Simulation summary

Ac₃GeS₂ (space group I4/mmm) | DFT (r2SCAN) | formation energy: -1.9 eV per atom
LiAlO2 (space group P41212) | hybrid DFT (HSE06) | formation energy: -2.8 eV per atom [measured: formation enthalpy -3.08 eV/atom (298 K, Kubaschewski's thermochemical tables)]